{"compound": "zinc-blende GaP", "experiment": "volume 20.24 Å³/atom (diffraction)", "method": "GGA-PBE", "volume [Å³/atom]": 21.0}
{"compound": "In2Ni8Se", "space_group": "P4/mmm, tetragonal", "method": "GGA-PBE", "density of states within about 0.4 eV of the Fermi energy [states/eV per atom]": 0.833}
{"compound": "RhCo7", "space_group": "C2/m", "system": "+2% uniaxial strain along [001], other dimensions held", "method": "GGA-PBEsol", "total magnetic moment per atom [μB per atom]": 1.55}
{"compound": "Bi2AlIn", "space_group": "F-43m, cubic", "method": "LDA", "remark": "doubtful: it includes the strain energy of another functional's geometry", "heat of formation [eV atom⁻¹]": 0.06}
{"compound": "MoTaGeSi3", "space_group": "P4mm, tetragonal", "method": "r²SCAN", "density of states within about 0.2 eV of the Fermi energy [states/eV per atom]": 0.218}
{"compound": "Bi2Mg2Ca", "space_group": "P-3m1, trigonal", "system": "uniaxial strain ε = -1.5% along [0001]", "experiment": "unstrained Bi2Mg2Ca (P-3m1): hole mass 0.46 m_e (single crystal, density-of-states mass from room-temperature Seebeck and Hall data)", "method": "GGA-PBEsol", "hole eff. mass (directional harmonic avg.) [m_e]": 0.100, "strain energy per atom [meV/atom]": 1.223, "uniaxial normal stress (compression negative) [GPa]": -0.808}
{"compound": "wurtzite InP", "space_group": "P6_3mc, hexagonal", "system": "under uniaxial strain of +3.6% in the [0001] direction, other dimensions fixed", "method": "LDA", "strain energy per atom [meV/atom]": 13.28, "uniaxial normal stress (compression negative) [GPa]": 4.621}
{"compound": "WZrC2", "space_group": "R-3m, rhombohedral", "method": "GGA-PBE", "density ρ [g/cm^3]": 10.74, "mean distance to the closest neighbouring atom [Å]": 2.236, "a-axis lattice constant [Å]": 3.194, "c-axis lattice parameter [Å]": 15.70, "average W-site bond length (6 nearest neighbors) [Å]": 2.209}
{"compound": "Cd2PI", "space_group": "R3m, rhombohedral", "system": "uniaxial strain ε = +3% along [1-100]", "method": "LDA", "volume [Å³/atom]": 29.8}
{"compound": "Sn6CuAg5", "space_group": "P-3m1, trigonal", "system": "-0.5% equibiaxial strain in (0001)", "method": "CHGNet 0.3.0 (machine-learned potential)", "volume [Å³/atom]": 23.1}
{"compound": "CuAuO2", "space_group": "R-3m, rhombohedral", "system": "using the LaCuO2 cell parameters", "method": "LAK", "density of states within about 0.2 eV of the Fermi energy [states/eV per atom]": 0.688, "⟨vF⟩ [10⁵ m/s]": 2.798}
{"compound": "SnZr3Ge4", "space_group": "P3m1", "method": "GGA-PBE", "volume [Å³/atom]": 27.3}
{"compound": "NbLi7O6", "space_group": "R3, rhombohedral", "system": "+1% equibiaxial strain in (10-10)", "method": "GGA-PBEsol", "remark": "doubtful", "CBM effective mass [m_e]": 2.53}
{"compound": "InGaAl4As6", "space_group": "C222", "system": "+1.2% biaxial strain in the (001) plane", "method": "HSE06@PBE", "calculated smallest valence-to-conduction band gap at the same k-point [eV]": 1.780}
{"compound": "Sc2CdTe4", "space_group": "I-4, tetragonal", "method": "SevenNet-l3i5 (machine-learned potential)", "volume [Å³/atom]": 37.7}
{"compound": "MgCd2S3", "space_group": "P3m1", "method": "GGA-PBEsol", "C33 [GPa]": 94.28, "C44 [GPa]": 15.35, "Poisson's ratio (Voigt–Reuss–Hill average)": 0.367, "longitudinal sound velocity vl (polycrystalline) [km s⁻¹]": 4.593, "transverse elastic wave velocity in the polycrystal [km s⁻¹]": 2.107, "θD from the mean sound velocity [K]": 244.9}
{"compound": "Sn2YKO6", "space_group": "Amm2, orthorhombic", "system": "space group Cm before optimization", "method": "MACE-MPA-0 (machine-learned potential)", "heat of formation [eV atom⁻¹]": -2.19}
{"compound": "AlFeBi2O6", "space_group": "R3, rhombohedral", "method": "WC", "remark": "doubtful: it includes the strain energy of another functional's geometry", "heat of formation [eV atom⁻¹]": -1.68}
{"compound": "RuFe7", "space_group": "P-6m2, hexagonal", "method": "r²SCAN", "density of states within about 0.2 eV of the Fermi energy [states/eV per atom]": 1.078}
{"compound": "ZnCdS2", "space_group": "P3m1, trigonal", "system": "+2% equibiaxial strain in (0001)", "method": "GLLB-SC", "calculated band gap Eg [eV]": 2.74}
{"compound": "CdZnSe2", "space_group": "I-42d", "method": "r²SCAN", "compression modulus [GPa]": 59}
{"compound": "AlInO3", "space_group": "P6_3/mmc, hexagonal", "method": "r²SCAN", "remark": "doubtful: it includes the strain energy of another functional's geometry", "heat of formation [eV atom⁻¹]": -2.59}
{"compound": "HfTiNbN3", "space_group": "P-3m1", "system": "P-3m1 order with 33% unlike pairs", "method": "MS2", "density of states within about 0.4 eV of the Fermi energy [states/eV per atom]": 0.395}
{"compound": "fluorite CdF2", "system": "at 12 GPa", "experiment": "CdF2 (Fm-3m) at ambient pressure: electron mass 0.4 m_e", "method": "r²SCAN", "CBM effective mass [m_e]": 0.40}
{"compound": "vacancy-ordered double perovskite Cs2TeCl6", "space_group": "Fm-3m", "system": "+2% biaxial strain in the (001) plane, other dimensions held", "method": "GGA-PBEsol", "CBM effective mass [m_e]": 0.66}
{"compound": "Al5In", "space_group": "C2/m, monoclinic", "method": "GGA-PBEsol", "remark": "doubtful", "density of states within about 0.2 eV of the Fermi energy [states/eV per atom]": 0.385}
{"compound": "WNb", "space_group": "I4_1/amd, tetragonal", "method": "GGA-PBEsol", "remark": "doubtful: it includes the strain energy of another functional's geometry", "energy per atom referenced to the Cmmm atomic arrangement [meV/atom]": 0.329}
{"compound": "Ni3PdGe4", "space_group": "P2_1/m, monoclinic", "method": "MACE-MPA-0 (machine-learned potential)", "volume [Å³/atom]": 14.4}
{"compound": "CdS", "space_group": "P6_3mc, hexagonal", "experiment": "CdS (phase not stated): electron mass 0.2 m_e (isotropic)", "method": "GGA-PBE", "CBM effective mass [m_e]": 0.12}
{"compound": "Al5CuCo", "space_group": "Cm, monoclinic", "system": "+0.5% equibiaxial strain in (010)", "method": "GGA-PBEsol", "a-axis lattice constant [Å]": 8.816, "b-axis length [Å]": 2.780, "c-axis lattice parameter [Å]": 8.072, "density ρ [g/cm^3]": 4.326, "mean distance to the closest neighbouring atom [Å]": 2.535, "d_min(Al–first shell) [Å]": 2.472}
{"compound": "TiSSe", "system": "ultrathin sheet", "method": "HSEsol", "electron affinity [eV]": 5.54}
{"compound": "Ga6In2Te3Se5", "space_group": "P3m1, trigonal", "system": "at 1 GPa", "method": "vdW-DF-cx", "volume [Å³/atom]": 27.6}